Calculated properties

In the lab, unstrained Al2O3 (R-3c) shows a thermal conductivity of 37.7 W/(m K) (in the basal plane, 295 K, lock-in micro-thermography). In the lab, unstrained Al2O3 (phase not stated) shows a thermal conductivity of 30 W/(m K) (298 K, bulk). In the lab, unstrained Al2O3 (sapphire, R-3c) shows a thermal conductivity of 40 W/(m K) (single crystal, along c, 298 K). With r²SCAN, we obtain for Al2O3 (R3m) (-1.5% biaxial strain in the (0001) plane) a lowest Γ-point phonon frequency excluding acoustic modes (imaginary reported as negative) of 237.8 cm^-1, a directionally averaged lattice thermal conductivity κL at 300 K of 21.43 W m-1 K-1, a lattice contribution to the thermal conductivity normal to the c axis at 300 K of 21.54 W m-1 K-1, a c-axis lattice thermal conductivity at 300 K of 21.21 W m-1 K-1 and an average κL at 300 K (isotopically pure) of 21.45 W m-1 K-1.

Calculations on TiRh2 (Cmmm, orthorhombic) (-0.5% biaxial strain in the (001) plane) with GGA-PBEsol yield a lowest Γ-point phonon frequency excluding acoustic modes (imaginary reported as negative) of 104.4 cm^-1.

Calculations on NiAl3 (Pmmm, orthorhombic) with BEEF-vdW yield a lowest Γ-point phonon frequency excluding acoustic modes (imaginary reported as negative) of 143.2 cm^-1.

Calculations on CsTl2I3 (P-3m1, trigonal) with GGA-PBEsol yield a lowest Γ-point phonon frequency excluding acoustic modes (imaginary reported as negative) of 29.88 cm^-1, an average high-frequency dielectric constant of 4.692 and a zero-frequency electronic refractive index (directional average) of 2.166.

Calculations on TlNaTeBr4Cl2 (C2) with GGA-PBEsol yield a lowest Γ-point phonon frequency excluding acoustic modes (imaginary reported as negative) of 10.60 cm^-1, an average high-frequency dielectric constant of 4.349 and a zero-frequency electronic refractive index (directional average) of 2.085.

Calculations on InGaPSb (P21/m, monoclinic) with HSE yield a lowest Γ-point phonon frequency excluding acoustic modes (imaginary reported as negative) of 22.64 cm^-1.

With PET-OMat-S (machine-learned potential), we obtain for La2NiZn (Amm2, orthorhombic) (+1.5% biaxial strain in the (001) plane) a lowest Γ-point phonon frequency excluding acoustic modes (imaginary reported as negative) of 52.29 cm^-1.

With HSEsol, we obtain for A15 V3As (Pm-3n, cubic) a lowest Γ-point phonon frequency excluding acoustic modes (imaginary reported as negative) of 151.9 cm^-1.

With HSE, we obtain for CrO (P42/mmc, tetragonal) (remark: not the ground state; doubtful) a lowest Γ-point phonon frequency excluding acoustic modes (imaginary reported as negative) of 187.5 cm^-1.

With HISS, we obtain for FeSi (Pm-3m) (+2% biaxial strain in the (001) plane) a lowest Γ-point phonon frequency excluding acoustic modes (imaginary reported as negative) of 312.6 cm^-1.

With optB88-vdW, we obtain for LaPtSb (F-43m, cubic) a lowest Γ-point phonon frequency excluding acoustic modes (imaginary reported as negative) of 87.57 cm^-1.

With GGA-PBEsol, we obtain for TiSi4C5 (Cm, monoclinic) a lowest Γ-point phonon frequency excluding acoustic modes (imaginary reported as negative) of 133.6 cm^-1.

With HISS, we obtain for CsRbSn2O3 (R-3m, rhombohedral) (-2.4% biaxial strain in the (10-10) plane, other dimensions held) a lowest Γ-point phonon frequency excluding acoustic modes (imaginary reported as negative) of 53.31 cm^-1.

Calculations on L11 PtCu (R-3m, rhombohedral) (at 9 GPa) with HSE yield a lowest Γ-point phonon frequency excluding acoustic modes (imaginary reported as negative) of 115.5 cm^-1.

With r²SCAN, we obtain for MgCo (P4/mmm, tetragonal) a lowest Γ-point phonon frequency excluding acoustic modes (imaginary reported as negative) of 246.7 cm^-1.

Calculations on LaFe2Ga2 (I4/mmm, tetragonal) with GGA-PBEsol yield a lowest Γ-point phonon frequency excluding acoustic modes (imaginary reported as negative) of 83.00 cm^-1.

Calculations on Ta2W2Ti (I4mm, tetragonal) with EAM (force field) yield a lowest Γ-point phonon frequency excluding acoustic modes (imaginary reported as negative) of 95.18 cm^-1.

Calculations on kesterite Cu2ZnGeS4 with PET-OMat-S (machine-learned potential) yield a lowest Γ-point phonon frequency excluding acoustic modes (imaginary reported as negative) of 75.15 cm^-1.

Calculations on Ca2AuB (R3m, rhombohedral) with SevenNet-l3i5 (machine-learned potential) yield a lowest Γ-point phonon frequency excluding acoustic modes (imaginary reported as negative) of 132.7 cm^-1.

With GGA-PBEsol, we obtain for RbKS (P4/nmm, tetragonal) a lowest Γ-point phonon frequency excluding acoustic modes (imaginary reported as negative) of 43.90 cm^-1, an average high-frequency dielectric constant of 3.518, a zero-frequency electronic refractive index (directional average) of 1.876 and a birefringence Δn (ne − no) of 0.038.

With GGA-PBEsol, we obtain for CsCuSe (Cmcm, orthorhombic) (+2.4% uniaxial strain along [100], other dimensions held) a lowest Γ-point phonon frequency excluding acoustic modes (imaginary reported as negative) of 21.54 cm^-1, an average high-frequency dielectric constant of 4.512 and a zero-frequency electronic refractive index (directional average) of 2.124.

With r²SCAN, we obtain for Cu2ZnSiS2Te2 (C2, monoclinic) (+0.75% biaxial strain in the (001) plane) a lowest Γ-point phonon frequency excluding acoustic modes (imaginary reported as negative) of 68.70 cm^-1.

Calculations on AuInTe2 (P1, triclinic) (+1.6% biaxial strain in the (001) plane, other dimensions held) with r²SCAN yield a lowest Γ-point phonon frequency excluding acoustic modes (imaginary reported as negative) of 21.04 cm^-1.

With SevenNet-0 (machine-learned potential), we obtain for SrMg3SnN4 (Cm, monoclinic) a lowest Γ-point phonon frequency excluding acoustic modes (imaginary reported as negative) of 64.44 cm^-1.

Calculations on Mn7Ir (I4/mmm, tetragonal) with GGA-PBEsol (remark: doubtful) yield a lowest Γ-point phonon frequency excluding acoustic modes (imaginary reported as negative) of 135.3 cm^-1.

Calculations on cubic BAs (F-43m, cubic) (-3% uniaxial strain along [001]) with PET-MAD-S 1.6 (machine-learned potential) yield a lowest Γ-point phonon frequency excluding acoustic modes (imaginary reported as negative) of 685.3 cm^-1.

With HSE, we obtain for Cu2Al3 (P-3m1, trigonal) (+2.4% shear strain between [11-20] and [0001]) a lowest Γ-point phonon frequency excluding acoustic modes (imaginary reported as negative) of 121.8 cm^-1.

With GGA-PBEsol, we obtain for YAlN2 (P3m1, trigonal) a lowest Γ-point phonon frequency excluding acoustic modes (imaginary reported as negative) of 169.9 cm^-1, an average high-frequency dielectric constant of 6.256, a directionally averaged lattice thermal conductivity κL at 300 K of 22.63 W m-1 K-1, a lattice contribution to the thermal conductivity normal to the c axis at 300 K of 24.19 W m-1 K-1, a c-axis lattice thermal conductivity at 300 K of 19.52 W m-1 K-1 and an average κL at 300 K (isotopically pure) of 22.64 W m-1 K-1.

Experimentally, ZnGeN2 (Pna21) has a refractive index of 2.34 (film, at 632.8 nm, in the basal plane, TM guided mode, assumed to be n_y). With r²SCAN, we obtain for orthorhombic ZnGeN2 (Pna21, orthorhombic) (-1% uniaxial strain along [100]) a lowest Γ-point phonon frequency excluding acoustic modes (imaginary reported as negative) of 131.2 cm^-1, an average high-frequency dielectric constant of 5.501 and a zero-frequency electronic refractive index (directional average) of 2.345.

With GGA-PBEsol, we obtain for PtNi2Ge4 (R-3m, rhombohedral) a lowest Γ-point phonon frequency excluding acoustic modes (imaginary reported as negative) of 64.92 cm^-1.

Calculations on rock-salt InN (Fm-3m, cubic) (-2.4% biaxial strain in the (110) plane) with GGA-PBEsol yield a lowest Γ-point phonon frequency excluding acoustic modes (imaginary reported as negative) of 273.4 cm^-1.

With HSE, we obtain for MgInAlO4 (Imma) a lowest Γ-point phonon frequency excluding acoustic modes (imaginary reported as negative) of 110.1 cm^-1.